Au7Rh (Fm-3m, #225) by r²SCAN => lattice parameter along the a axis 8.164 Å
BaSr3In4P4 (I4mm) by GGA-PBEsol => formation energy per atom -0.7 eV per atom
Au4Cr (I4/m, #87) by LDA => electronic density of states near the Fermi level (within about 0.4 eV) 0.668 states/eV per atom, spin polarization near the Fermi level 50.11 %, largest atomic spin magnetic moment 3.399 μB; vs measured: ordered moment = 3.2 μB (Au4X structure, for Cr, literature magnetic measurement)
Co3Pd (Pm-3m) by GGA-PBEsol => elastic stiffness constant C12 171.5 GPa, elastic stiffness constant C44 150.4 GPa, largest atomic spin magnetic moment 1.757 μB, Poisson's ratio (Hill) 0.284, polycrystalline longitudinal sound velocity 5.982 km s⁻¹, v_t (polycrystal) 3.284 km s⁻¹
Ba2SnSiS6 (C2) by HSE => computed bandgap energy 3.1 eV
CoFeNi4Pt4 (P4mm, #99), (110) facet, 7.5 Å thick film by r²SCAN => magnetic moment per atom 1.0 μB/atom
OPb2Ti6 (P-3m1, #164), (10-10) facet, 5.1 Å thick film by LDA => computed bandgap energy 0.0 eV
Cu2MgSr (P63/mmc, #194), neutral strontium vacancy defect (Vac_{Sr}), cell size N_atoms = 32 by HSEsol => electronic density of states near the Fermi level (within about 0.4 eV) 0.401 states/eV per atom
Zr7TaAu2C4As2 (P3m1), middle pair by GGA-PBEsol => electronic density of states near the Fermi level (within about 0.4 eV) 0.517 states/eV per atom
NaS2Zr (R-3m, #166), (11-20) facet, 7.2 Å thick film by PET-OMat-S (machine-learned potential) => E_surf 0.7 J m⁻²
rhombohedral perovskite GaLaO3, lanthanum-site neodymium (Nd_{La}), 1 out of 6 by r²SCAN => net magnetic moment of the simulation cell (spin only) 3 μB, largest atomic spin magnetic moment 2.677 μB
Al4CO4 (Cmc21) by HSE => lattice parameter along the a axis 5.734 Å, unit-cell parameter b 8.552 Å, c lattice constant 9.095 Å, density 2.740 g/cm^3, mean distance to the closest neighbouring atom 1.799 Å, average distance from O to its 3 nearest neighbors 1.809 Å; vs measured: a = 5.76, b = 8.537, c = 9.121 Å (diffraction, on the paper's own axes)
As2PdZr (P4/nmm, #129), (100) facet, 5.8 Å thick film by r²SCAN => E_surf 1.3 J m⁻²
CuO4Se (C2/c, #15), selenium-site niobium (Nb_{Se}), 1 out of 6 by HSE (remark: doubtful: it includes the strain energy of another functional's geometry) => substitutional energy -4.1 eV
Ba2FeO6Ta (P4/mmm, #123) by r²SCAN (remark: not the ground state) => electronic density of states near the Fermi level (within about 0.4 eV) 0.136 states/eV per atom, spin polarization near the Fermi level -64.39 %, largest atomic spin magnetic moment 3.919 μB
AlCuMnPt (F-43m, #216) by GGA-PBEsol => magnetic moment per atom 0.9 μB/atom